First-principles data

Crystal  Symmetry  Case  experiment  Theory  Remark  Result
SiSe3  Cmcm  -  -  r²SCAN+rVV10  -  V/N 25.7 A^3/atom
Co3Fe  P4/mmm  -  -  r²SCAN with spin-orbit coupling, self-consistent  -  magnetic anisotropy energy density K calculated self-consistently with r²SCAN -0.71 MJ/m³; self-consistent r2SCAN magnetic anisotropy energy per magnetic atom -0.049 meV
Al2FeZr6  P-62m  -  volume 20.29 Å³/atom (diffraction)  r²SCAN  -  V/N 20.3 A^3/atom
B4Mg5  P6/mmm  -  -  r²SCAN  -  magnetic moment per atom 0.00 μB per atom
AgCo7La3O21Sr3  R3  -  -  r²SCAN  -  density ρ 6.59 g/cm3; formation energy with respect to competing phases 94 meV/atom; cohesive energy Ec 5.23 eV/atom; total density of states (TDOS) at EF 0.13 per eV per atom
Li2Se  Pnma  -  -  r²SCAN  -  K0 35 GPa
Fe3Nb2Ru2Sb5Ti3  Imm2  -  -  GGA-PBEsol  -  K0 151 GPa
Sn2V2Zn  Amm2  -  -  r²SCAN  -  maximum atomic magnetic moment μ_max 2.41 μ_B; saturation magnetisation μ_0M_s 0.00 T; magnitude of the spin polarisation of the Fermi-level density of states 0.00 %; energy by which FM order is favored over the best competing order -247 meV per magnetic atom
CF6N2S2Sb  P-1  -  -  r²SCAN+rVV10  -  density ρ 3.17 g/cm3; formation energy with respect to competing phases 103 meV/atom; cohesive energy Ec 3.98 eV/atom
Cs3I4Tl(01-18) slab  R-3m  -  -  r²SCAN  -  ionization potential (IP) 5.40 eV
AlV6N7  R-3m  -  -  r²SCAN  -  formation energy from the elements -1.32 eV/atom
FeCo3Rh4Si4  Pm  -  -  r²SCAN  -  density ρ 8.59 g/cm3; formation energy with respect to competing phases 113 meV/atom; cohesive energy Ec 5.47 eV/atom; total density of states (TDOS) at EF 0.47 per eV per atom
InN5Y4  R-3m  -  -  r²SCAN  -  density ρ 6.31 g/cm3; formation energy with respect to competing phases 33 meV/atom; cohesive energy Ec 5.84 eV/atom
NiCrVO5  C2/c  -  -  r²SCAN  not an altermagnet  transport spin polarization for the optimal current direction 0.00 %; largest altermagnetic splitting between spin-up and spin-down bands 0.00 eV; avg. altermagnetic splitting ΔE_avg 0.000 eV
CdCuInMgSe4  I-4  -  -  r²SCAN+rVV10  -  magnetic moment per atom 0.00 μB per atom
In2NbO5  Pc  -  -  r²SCAN  -  theoretical smallest direct gap 0.78 eV
tellurite (tellurium dioxide)  -  (001)-oriented surface  -  r²SCAN+D4  -  ionization potential (IP) 6.09 eV
Li2IrTeSe5  P21/m  -  -  r²SCAN+rVV10  -  magnetic moment per atom 0.00 μB per atom
AgCo2O4  Imma  -  -  r²SCAN+U  -  V/N 10.2 A^3/atom
Si9Sr  R-3m  -  -  r²SCAN  -  V/N 21.2 A^3/atom
LiB2C5N  Imm2  -  -  r²SCAN  -  magnetic moment per atom 0.00 μB per atom
Mg3Ta2N4  P21/m  -  -  r²SCAN  -  formation energy from the elements -1.16 eV/atom
MgSe2V  Pmma  double counting: following, bands: r2scan, kelvin: 600  -  r²SCAN+DMFT at 600 K, paramagnetic  -  DMFT band gap in the paramagnetic phase 1.6 eV; DMFT long-time local moment along one axis in the paramagnetic state, maximum over sites 2.93 μ_B; max. local √⟨m_z²⟩ (DMFT) 3.04 μ_B
stannous oxide  Pbca  -  SnO (P4/nmm): cohesive energy 837.1 kJ/mol, or 4.338 eV per atom (standard enthalpy of atomisation at 298 K); SnO (cubic or tetragonal): density 6.446 g/cm³  r²SCAN+rVV10  -  density ρ 5.88 g/cm3; formation energy with respect to competing phases 60 meV/atom; cohesive energy Ec 4.56 eV/atom
B3Cr5(001) slab  I4/mcm  no spin  B3Cr5 (I4/mcm): work function 2.72 eV (thermionic emission)  r²SCAN  -  work function φ 4.75 eV
MgNa4O6W  P-1  -  -  HSE  -  theoretical smallest direct gap 5.01 eV; theoretical band gap including spin-orbit coupling 4.87 eV
CuFePt2(111) slab  P4/mmm  -  -  r²SCAN  -  surface energy σ 1.81 J/m²
B4BeH2O8  P2_1  -  -  HSE  -  theoretical smallest direct gap 9.68 eV
hafnium germanate  I4_1/a  -  -  HSE  -  theoretical smallest direct gap 6.36 eV
AlCuMg2Te4  I-4  -  -  r²SCAN  -  V/N 30.5 A^3/atom
manganese trifluoride  C2/c  -  formation enthalpy -1071.1 kJ/mol, or -2.7753 eV/atom (298 K)  r²SCAN+U+rVV10  -  formation energy from the elements -2.77 eV/atom
AgNO5V  P2_1/m  -  -  HSE06+D3  the magnetic order is undecided  maximum atomic magnetic moment μ_max 0.71 μ_B; saturation magnetisation μ_0M_s 0.11 T; energy by which FM order is favored over the best competing order 0.0 meV per magnetic atom